First-principles data

Task: estimate the r²SCAN result for AlCoTi3W (Amm2).
Answer: total magnetic moment per atom 0.12 μ_B/atom

Task: estimate the HSE result for Al2CdCo4Mn (Pmmm) (same cell size and shape as MnCo4Al2In).
Answer: total magnetic moment per atom 1.26 μ_B/atom

Q: What does vdW-DF-cx give for Ca3Sn2O7 (I4/mmm)?
A: The harmonic average of the effective mass of holes over crystal directions is 1.201 m₀.

Q: What does PBEsol+DMFT give for TiTa2C (Cmmm) (on the lattice of ZrTa2C)?
A: The maximum long-time d-shell magnetic moment in the paramagnetic phase is 0.191 μ_B, the max. d-shell μ_inst is 1.584 μ_B and the m*/m_band is 1.130.

Task: estimate the PET-MAD-S 1.6 (machine-learned potential) result for Al4As4BSb (R3m).
Answer: formation energy -0.26 eV/atom

Q: What does LAK give for O4TaTi (I-4m2) (+1.6% equibiaxial strain in (001))?
A: The average DOS within approximately ±0.2 eV of the Fermi level is 0.265 states/eV per atom, the spin polarization near E_F is 74.02 % and the largest single-site spin moment (m_max) is 0.707 μ_B.

Q: What does GGA-PBEsol give for CsO4Rb2Re (P-421m)?
A: The ΔE relative to the I-4 configuration is -1.951 meV atom⁻¹ and the harmonic average of the effective mass of holes over crystal directions is 3.648 m₀.

Q: What does SevenNet-l3i5 (machine-learned potential) give for ScSiSm (I4/mmm) (+1.2% equibiaxial strain in (100))?
A: The average volume per atom is 24.0 A^3/atom.
Measurements on unstrained ScSiSm (I4/mmm) find a volume of 23.48 Å³/atom (diffraction).

Q: What does SevenNet-l3i5 (machine-learned potential) give for Ca2ClFeO3 (P4/nmm) (+1% equibiaxial strain in (001))?
A: The strain energy per atom is 1.689 meV atom⁻¹ and the ⟨σ_∥⟩ (tension positive) is 1.803 GPa.

Task: estimate the r²SCAN result for gallium(III) nitride (GaN) (P42/mnm).
Answer: average volume per atom 12.0 A^3/atom
In experiments on GaN (P63mc), the volume is 11.52 Å³/atom (diffraction).

Q: What does rMS-RPBEl give for CrTa3Zr2 (R-3m)?
A: The R(589 nm) is 60.58 %, the refractive index at a wavelength of 589 nm is 3.921, the k (589 nm) is 3.945, the refractive index at a wavelength of 193 nm is 1.454 and the k (193 nm) is 2.679.

Task: estimate the r²SCAN result for InLaS2 (R-3m) (+1.5% equibiaxial strain in (0001)).
Answer: harmonic average of the effective mass of holes over crystal directions 0.390 m₀, strain energy per atom 2.897 meV atom⁻¹ and ⟨σ_∥⟩ (tension positive) 1.089 GPa